Computed values

compound & symmetry & system & experiment & functional & remark & result \\
\hline
NaSrHgBi & #216 & - & - & DFT (r2SCAN) & - & lattice constant a 7.895 Å; density 7.022 g/cm³; mean distance to the nearest neighbour 3.419 Å \\
PtPd$_{2}$ & #164 & - & - & DFT (r2SCAN) & - & lattice constant a 2.761 Å; lattice constant c 6.816 Å; density 15.05 g/cm³; mean distance to the nearest neighbour 2.757 Å \\
V$_{5}$Mo & #65 & - & - & DFT (r2SCAN) & - & lattice constant a 4.246 Å; lattice constant b 12.81 Å; lattice constant c 3.007 Å; density 7.123 g/cm³; mean distance to the nearest neighbour 2.564 Å \\
cubic potassium tantalate & - & starting from the Pm-3m structure & a = 3.98 Å (cubic), density 6.97 g/cm³ (perovskite) & DFT (r2SCAN) & - & lattice constant a 3.990 Å; density 7.006 g/cm³; mean distance to the nearest neighbour 2.160 Å; shortest distance from Ta to another atom 1.995 Å \\
α-magnesium sulfate & - & - & a = 5.169, b = 7.868, c = 6.467 Å (4.2 K, neutron powder diffraction, on the paper's own axes), density 2.93 g/cm³ & DFT (r2SCAN) & - & lattice constant a 5.171 Å; lattice constant b 7.875 Å; lattice constant c 6.426 Å; density 3.055 g/cm³; mean distance to the nearest neighbour 1.558 Å; shortest distance from S to its first shell of neighbours 1.451 Å \\
Al$_{2}$GaInP$_{4}$ & Amm2, #38 & +1% isotropic strain within the (001) plane & - & DFT (r2SCAN) & - & lattice constant a 3.980 Å; lattice constant b 7.975 Å; lattice constant c 11.02 Å; density 3.441 g/cm³; mean distance to the nearest neighbour 2.392 Å; shortest distance from Al to its first shell of neighbours 2.352 Å \\
ruthenium tetroxide & #121 & at p = 3 GPa & RuO4 (monoclinic, C2/c) at ambient pressure: density 3.29 g/cm³ (298 K) & HSE06+D3 & - & lattice constant a 4.227 Å; lattice constant c 7.792 Å; density 3.937 g/cm³; mean distance to the nearest neighbour 1.667 Å; shortest distance from Ru to its first shell of neighbours 1.667 Å; longest distance from Ru to its first shell of neighbours 1.667 Å \\
AgPb$_{2}$Br$_{5}$ & #15 & at p = 0.5 GPa & AgPb2Br5 (C2/c): a = 16.697, b = 7.053, c = 7.982 Å (crystal structure determination, on the paper's own axes) & DFT (r2SCAN) & - & lattice constant a 16.62 Å; lattice constant b 7.108 Å; lattice constant c 7.989 Å; density 6.522 g/cm³; mean distance to the nearest neighbour 2.894 Å; shortest distance from Pb to its first shell of neighbours 2.952 Å \\
Mg$_{3}$CdO$_{4}$ & #47 & - & - & hybrid DFT (HSE06) & - & lattice constant a 3.059 Å; lattice constant b 4.376 Å; lattice constant c 6.199 Å; density 4.990 g/cm³; mean distance to the nearest neighbour 2.121 Å \\
scheelite-type calcium molybdate & #88 & - & a = 5.228, c = 11.438 Å (tetragonal scheelite, powder XRD), density 4.256 g/cm³ (powellite (scheelite type), 298 K, X-ray density, X-ray diffraction) & DFT (r2SCAN) & - & lattice constant a 5.226 Å; lattice constant c 11.38 Å; density 4.274 g/cm³; mean distance to the nearest neighbour 1.888 Å \\
Cd4MgZnSe5Te & Cm & -2% biaxial strain in the (001) plane & - & hybrid DFT (HSE06) & - & lattice constant a 15.70 Å; lattice constant b 4.231 Å; lattice constant c 10.51 Å; density 5.235 g/cm³; mean distance to the nearest neighbour 2.577 Å; shortest distance from Se to its first shell of neighbours 2.491 Å \\
LaLuSeS & #8 & - & - & DFT (r2SCAN) & - & lattice constant a 6.907 Å; lattice constant b 3.985 Å; lattice constant c 7.268 Å; density 7.435 g/cm³; mean distance to the nearest neighbour 2.775 Å; mean distance from Lu to its 6 nearest neighbours 2.757 Å \\
MgZnSe$_{2}$ & #166 & ε$_{biax}$ = -1% in the (0001) plane & - & DFT (PBEsol) & - & lattice constant a 3.757 Å; lattice constant c 18.71 Å; density 5.394 g/cm³; mean distance to the nearest neighbour 2.653 Å; shortest distance from Mg to its first shell of neighbours 2.710 Å; longest distance from Mg to its first shell of neighbours 2.710 Å \\
ScNi$_{5}$Al$_{4}$ & #123 & - & - & DFT (r2SCAN) & - & lattice constant a 2.893 Å; lattice constant c 14.88 Å; density 5.948 g/cm³; mean distance to the nearest neighbour 2.495 Å \\
Ag2CoSnS4 & I-42m & - & - & hybrid DFT (HSE06) & - & lattice constant a 5.506 Å; lattice constant c 12.15 Å; density 4.702 g/cm³; mean distance to the nearest neighbour 2.410 Å; shortest distance from S to its first shell of neighbours 2.347 Å; longest distance from S to its first shell of neighbours 2.561 Å \\
thallium hexafluoroantimonate & #148 & - & a = 7.67 Å (powder X-ray diffraction) & DFT (r2SCAN) & doubtful: two programs disagree under PBEsol & lattice constant a 7.612 Å \\
MgCdZnSe$_{3}$ & #8 & - & - & DFT (r2SCAN) & - & lattice constant a 7.229 Å; lattice constant b 4.176 Å; lattice constant c 10.58 Å; density 4.687 g/cm³; mean distance to the nearest neighbour 2.531 Å; mean distance from Se to its 4 nearest neighbours 2.565 Å \\
Ca3SiO & Imma & -3.6% uniaxial strain along [010] & Ca3SiO (Imma): a = 6.668, b = 9.43, c = 6.668 Å (single crystal, 295 K, single-crystal XRD, on the paper's own axes) & DFT (r2SCAN) & - & lattice constant a 6.673 Å; lattice constant b 9.050 Å; lattice constant c 6.716 Å; density 2.691 g/cm³; mean distance to the nearest neighbour 2.474 Å; shortest distance from Ca to its first shell of neighbours 2.279 Å \\
Mg4Sc4ZnCu & Cmmm & - & - & DFT (r2SCAN) & - & lattice constant a 4.706 Å; lattice constant b 18.96 Å; lattice constant c 4.706 Å; density 3.211 g/cm³; mean distance to the nearest neighbour 2.922 Å \\
tetrafluoroethylene & #14 & at p = 3 GPa & - & HSE06+D3 & - & lattice constant a 4.276 Å; lattice constant b 5.767 Å; lattice constant c 6.012 Å; density 2.546 g/cm³; mean distance to the nearest neighbour 1.314 Å; shortest distance from F to its first shell of neighbours 1.315 Å \\
InAl$_{4}$AsSb$_{4}$ & #160 & -0.75% uniaxial strain parallel to [11$\bar{2}$0] & - & DFT (r2SCAN) & - & lattice constant a 4.351 Å; lattice constant c 53.45 Å; density 4.483 g/cm³; mean distance to the nearest neighbour 2.625 Å; shortest distance from Sb to its first shell of neighbours 2.655 Å; longest distance from Sb to its first shell of neighbours 2.816 Å \\
LiHg$_{2}$BSe$_{4}$ & #82 & ε$_{biax}$ = -1.5% in the (001) plane & - & DFT (r2SCAN) & - & lattice constant a 5.644 Å; lattice constant c 11.45 Å; density 6.690 g/cm³; mean distance to the nearest neighbour 2.275 Å; shortest distance from Li to its first shell of neighbours 2.485 Å; longest distance from Li to its first shell of neighbours 2.485 Å \\
LiSb$_{3}$O$_{4}$Cl$_{2}$ & #38 & - & - & hybrid DFT (HSE06) & - & lattice constant a 5.282 Å; lattice constant b 5.291 Å; lattice constant c 11.83 Å; density 5.095 g/cm³; mean distance to the nearest neighbour 2.313 Å; shortest distance from Li to its first shell of neighbours 2.063 Å \\
MgPb$_{2}$SnTe$_{4}$ & #10 & - & - & DFT (r2SCAN) & - & lattice constant a 7.757 Å; lattice constant b 4.490 Å; lattice constant c 7.817 Å; density 6.901 g/cm³; mean distance to the nearest neighbour 3.116 Å; β of the conventional cell 109.3 ° \\